DFT results

POF7 (P1) | a learned potential, harmonic, on a structure that the potential relaxed and DFT didn't | lowest optical phonon at Γ (negative if imaginary) by a learned potential: 26 cm⁻¹ | highest phonon at Γ without the LO shift by a learned potential: 1026 cm⁻¹ | lowest phonon among the waves that double the cell (negative if imaginary) by a learned potential: 7 cm⁻¹ | most imaginary phonon (negative, or 0 if there is none) by a learned potential: 0 cm⁻¹ | top of the phonon spectrum by a learned potential: 1063 cm⁻¹ | mean phonon frequency by a learned potential: 388 cm⁻¹
GeN2S2O8F6 (P-1) | a learned potential, harmonic, on a structure that the potential relaxed and DFT didn't | lowest optical phonon at Γ (negative if imaginary) by a learned potential: 36 cm⁻¹ | highest phonon at Γ without the LO shift by a learned potential: 2337 cm⁻¹ | lowest phonon among the waves that double the cell (negative if imaginary) by a learned potential: 10 cm⁻¹ | most imaginary phonon (negative, or 0 if there is none) by a learned potential: 0 cm⁻¹ | top of the phonon spectrum by a learned potential: 2340 cm⁻¹ | mean phonon frequency by a learned potential: 475 cm⁻¹
RbBiMo2O8 (P-3m1) | a learned potential, harmonic, on a structure that the potential relaxed and DFT didn't | lowest optical phonon at Γ (negative if imaginary) by a learned potential: -46 cm⁻¹ | highest phonon at Γ without the LO shift by a learned potential: 950 cm⁻¹ | lowest phonon among the waves that double the cell (negative if imaginary) by a learned potential: -39 cm⁻¹ | most imaginary phonon (negative, or 0 if there is none) by a learned potential: -46 cm⁻¹ | top of the phonon spectrum by a learned potential: 963 cm⁻¹
AgCdBeInTe4 (I-4) | a learned potential, harmonic, on a structure that the potential relaxed and DFT didn't | lowest optical phonon at Γ (negative if imaginary) by a learned potential: 39 cm⁻¹ | highest phonon at Γ without the LO shift by a learned potential: 439 cm⁻¹ | lowest phonon among the waves that double the cell (negative if imaginary) by a learned potential: 32 cm⁻¹ | most imaginary phonon (negative, or 0 if there is none) by a learned potential: 0 cm⁻¹ | top of the phonon spectrum by a learned potential: 448 cm⁻¹ | mean phonon frequency by a learned potential: 148 cm⁻¹
SiO2 (Ia-3) | a learned potential, harmonic, on a structure that the potential relaxed and DFT didn't | lowest optical phonon at Γ (negative if imaginary) by a learned potential: 95 cm⁻¹ | highest phonon at Γ without the LO shift by a learned potential: 1285 cm⁻¹ | lowest phonon among the waves that double the cell (negative if imaginary) by a learned potential: 33 cm⁻¹ | most imaginary phonon (negative, or 0 if there is none) by a learned potential: 0 cm⁻¹ | top of the phonon spectrum by a learned potential: 1315 cm⁻¹ | mean phonon frequency by a learned potential: 575 cm⁻¹; vs observed: SiO2 (rutile (stishovite), P42/mnm): highest zone-centre phonon 967 cm⁻¹ (Raman scattering)
Na5Mn2AlF12 (P-1) | a learned potential, harmonic, on a structure that the potential relaxed and DFT didn't | lowest optical phonon at Γ (negative if imaginary) by a learned potential: 41 cm⁻¹ | highest phonon at Γ without the LO shift by a learned potential: 625 cm⁻¹ | lowest phonon among the waves that double the cell (negative if imaginary) by a learned potential: 48 cm⁻¹ | most imaginary phonon (negative, or 0 if there is none) by a learned potential: 0 cm⁻¹ | top of the phonon spectrum by a learned potential: 674 cm⁻¹ | mean phonon frequency by a learned potential: 262 cm⁻¹
TlCaF3 (R3c) | a learned potential, harmonic, on a structure that the potential relaxed and DFT didn't | lowest optical phonon at Γ (negative if imaginary) by a learned potential: -6 cm⁻¹ | highest phonon at Γ without the LO shift by a learned potential: 455 cm⁻¹ | lowest phonon among the waves that double the cell (negative if imaginary) by a learned potential: 24 cm⁻¹ | top of the phonon spectrum by a learned potential: 486 cm⁻¹
CoSnNb2O8 (Pmna) | a learned potential, harmonic, on a structure that the potential relaxed and DFT didn't | lowest optical phonon at Γ (negative if imaginary) by a learned potential: 45 cm⁻¹ | highest phonon at Γ without the LO shift by a learned potential: 833 cm⁻¹ | lowest phonon among the waves that double the cell (negative if imaginary) by a learned potential: 39 cm⁻¹ | most imaginary phonon (negative, or 0 if there is none) by a learned potential: 0 cm⁻¹ | top of the phonon spectrum by a learned potential: 852 cm⁻¹ | mean phonon frequency by a learned potential: 378 cm⁻¹
Zr2N (P42/mnm) | a learned potential, harmonic, on a structure that the potential relaxed and DFT didn't | lowest optical phonon at Γ (negative if imaginary) by a learned potential: 58 cm⁻¹ | highest phonon at Γ without the LO shift by a learned potential: 559 cm⁻¹ | lowest phonon among the waves that double the cell (negative if imaginary) by a learned potential: 100 cm⁻¹ | most imaginary phonon (negative, or 0 if there is none) by a learned potential: 0 cm⁻¹ | top of the phonon spectrum by a learned potential: 559 cm⁻¹ | mean phonon frequency by a learned potential: 292 cm⁻¹
Ba7Zn2In2O7 (I4/mmm) | a learned potential, harmonic, on a structure that the potential relaxed and DFT didn't | lowest optical phonon at Γ (negative if imaginary) by a learned potential: 8 cm⁻¹ | highest phonon at Γ without the LO shift by a learned potential: 395 cm⁻¹ | lowest phonon among the waves that double the cell (negative if imaginary) by a learned potential: -51 cm⁻¹ | most imaginary phonon (negative, or 0 if there is none) by a learned potential: -51 cm⁻¹ | top of the phonon spectrum by a learned potential: 406 cm⁻¹
CaTiSiO5 (P2_1/c), element: Ca | a learned potential, harmonic, on a structure that the potential relaxed and DFT didn't | lowest optical phonon at Γ (negative if imaginary) by a learned potential: 76 cm⁻¹ | highest phonon at Γ without the LO shift by a learned potential: 1029 cm⁻¹ | lowest phonon among the waves that double the cell (negative if imaginary) by a learned potential: 49 cm⁻¹ | most imaginary phonon (negative, or 0 if there is none) by a learned potential: 0 cm⁻¹ | top of the phonon spectrum by a learned potential: 1081 cm⁻¹ | mean phonon frequency by a learned potential: 447 cm⁻¹
BSF7 (R3) | a learned potential, harmonic, on a structure that the potential relaxed and DFT didn't | lowest optical phonon at Γ (negative if imaginary) by a learned potential: 53 cm⁻¹ | highest phonon at Γ without the LO shift by a learned potential: 1182 cm⁻¹ | lowest phonon among the waves that double the cell (negative if imaginary) by a learned potential: 10 cm⁻¹ | most imaginary phonon (negative, or 0 if there is none) by a learned potential: 0 cm⁻¹ | top of the phonon spectrum by a learned potential: 1234 cm⁻¹ | mean phonon frequency by a learned potential: 437 cm⁻¹
La2Gd2Cu2TiO10 (P2_1/c) | a learned potential, harmonic, on a structure that the potential relaxed and DFT didn't | lowest optical phonon at Γ (negative if imaginary) by a learned potential: -72 cm⁻¹ | highest phonon at Γ without the LO shift by a learned potential: 783 cm⁻¹ | lowest phonon among the waves that double the cell (negative if imaginary) by a learned potential: -71 cm⁻¹ | most imaginary phonon (negative, or 0 if there is none) by a learned potential: -72 cm⁻¹ | top of the phonon spectrum by a learned potential: 785 cm⁻¹
Au (P-3c1) | a learned potential, harmonic, on a structure that the potential relaxed and DFT didn't | lowest optical phonon at Γ (negative if imaginary) by a learned potential: 8 cm⁻¹ | highest phonon at Γ without the LO shift by a learned potential: 160 cm⁻¹ | lowest phonon among the waves that double the cell (negative if imaginary) by a learned potential: 4 cm⁻¹ | most imaginary phonon (negative, or 0 if there is none) by a learned potential: 0 cm⁻¹ | top of the phonon spectrum by a learned potential: 163 cm⁻¹ | mean phonon frequency by a learned potential: 96 cm⁻¹
(NO)(CO2)(BF4) (P2_1/m) | a learned potential, harmonic, on a structure that the potential relaxed and DFT didn't | lowest optical phonon at Γ (negative if imaginary) by a learned potential: 31 cm⁻¹ | highest phonon at Γ without the LO shift by a learned potential: 2406 cm⁻¹ | lowest phonon among the waves that double the cell (negative if imaginary) by a learned potential: -14 cm⁻¹ | top of the phonon spectrum by a learned potential: 2440 cm⁻¹
Sc2Ta2Ru3Ge (Pn-3m), element: Ge | a learned potential, harmonic, on a structure that the potential relaxed and DFT didn't | lowest optical phonon at Γ (negative if imaginary) by a learned potential: -30 cm⁻¹ | highest phonon at Γ without the LO shift by a learned potential: 308 cm⁻¹ | lowest phonon among the waves that double the cell (negative if imaginary) by a learned potential: 63 cm⁻¹ | most imaginary phonon (negative, or 0 if there is none) by a learned potential: -30 cm⁻¹ | top of the phonon spectrum by a learned potential: 309 cm⁻¹
TiV2O7 (Pa-3) | a learned potential, harmonic, on a structure that the potential relaxed and DFT didn't | lowest optical phonon at Γ (negative if imaginary) by a learned potential: -47 cm⁻¹ | highest phonon at Γ without the LO shift by a learned potential: 1065 cm⁻¹ | lowest phonon among the waves that double the cell (negative if imaginary) by a learned potential: -42 cm⁻¹ | most imaginary phonon (negative, or 0 if there is none) by a learned potential: -47 cm⁻¹ | top of the phonon spectrum by a learned potential: 1067 cm⁻¹
Ag3CdBeIn3Te8 (P-4) | a learned potential, harmonic, on a structure that the potential relaxed and DFT didn't | lowest optical phonon at Γ (negative if imaginary) by a learned potential: 26 cm⁻¹ | highest phonon at Γ without the LO shift by a learned potential: 436 cm⁻¹ | lowest phonon among the waves that double the cell (negative if imaginary) by a learned potential: 22 cm⁻¹ | most imaginary phonon (negative, or 0 if there is none) by a learned potential: 0 cm⁻¹ | top of the phonon spectrum by a learned potential: 442 cm⁻¹ | mean phonon frequency by a learned potential: 125 cm⁻¹
YTiRuO6 (P2/c) | a learned potential, harmonic, on a structure that the potential relaxed and DFT didn't | lowest optical phonon at Γ (negative if imaginary) by a learned potential: 77 cm⁻¹ | highest phonon at Γ without the LO shift by a learned potential: 751 cm⁻¹ | lowest phonon among the waves that double the cell (negative if imaginary) by a learned potential: 51 cm⁻¹ | most imaginary phonon (negative, or 0 if there is none) by a learned potential: 0 cm⁻¹ | top of the phonon spectrum by a learned potential: 767 cm⁻¹ | mean phonon frequency by a learned potential: 379 cm⁻¹
CrTiNbO6 (P-1) | a learned potential, harmonic, on a structure that the potential relaxed and DFT didn't | lowest optical phonon at Γ (negative if imaginary) by a learned potential: -166 cm⁻¹ | highest phonon at Γ without the LO shift by a learned potential: 831 cm⁻¹ | lowest phonon among the waves that double the cell (negative if imaginary) by a learned potential: -163 cm⁻¹ | most imaginary phonon (negative, or 0 if there is none) by a learned potential: -166 cm⁻¹ | top of the phonon spectrum by a learned potential: 866 cm⁻¹
LuCo2Si2 (I4/mmm) | a learned potential, harmonic, on a structure that the potential relaxed and DFT didn't | lowest optical phonon at Γ (negative if imaginary) by a learned potential: 143 cm⁻¹ | highest phonon at Γ without the LO shift by a learned potential: 447 cm⁻¹ | lowest phonon among the waves that double the cell (negative if imaginary) by a learned potential: 94 cm⁻¹ | most imaginary phonon (negative, or 0 if there is none) by a learned potential: 0 cm⁻¹ | top of the phonon spectrum by a learned potential: 447 cm⁻¹ | mean phonon frequency by a learned potential: 258 cm⁻¹
Ba2LaGaTe3Se2 (Ima2) | a learned potential, harmonic, on a structure that the potential relaxed and DFT didn't | lowest optical phonon at Γ (negative if imaginary) by a learned potential: 38 cm⁻¹ | highest phonon at Γ without the LO shift by a learned potential: 255 cm⁻¹ | lowest phonon among the waves that double the cell (negative if imaginary) by a learned potential: 25 cm⁻¹ | most imaginary phonon (negative, or 0 if there is none) by a learned potential: 0 cm⁻¹ | top of the phonon spectrum by a learned potential: 272 cm⁻¹ | mean phonon frequency by a learned potential: 105 cm⁻¹
NF3 (P2_13) | a learned potential, harmonic, on a structure that the potential relaxed and DFT didn't | lowest optical phonon at Γ (negative if imaginary) by a learned potential: 21 cm⁻¹ | highest phonon at Γ without the LO shift by a learned potential: 1050 cm⁻¹ | lowest phonon among the waves that double the cell (negative if imaginary) by a learned potential: 11 cm⁻¹ | most imaginary phonon (negative, or 0 if there is none) by a learned potential: 0 cm⁻¹ | top of the phonon spectrum by a learned potential: 1054 cm⁻¹ | mean phonon frequency by a learned potential: 401 cm⁻¹
BaLaMgAuO6 (F-43m), element: Au | a learned potential, harmonic, on a structure that the potential relaxed and DFT didn't | lowest optical phonon at Γ (negative if imaginary) by a learned potential: -184 cm⁻¹ | highest phonon at Γ without the LO shift by a learned potential: 755 cm⁻¹ | lowest phonon among the waves that double the cell (negative if imaginary) by a learned potential: -138 cm⁻¹ | most imaginary phonon (negative, or 0 if there is none) by a learned potential: -184 cm⁻¹ | top of the phonon spectrum by a learned potential: 784 cm⁻¹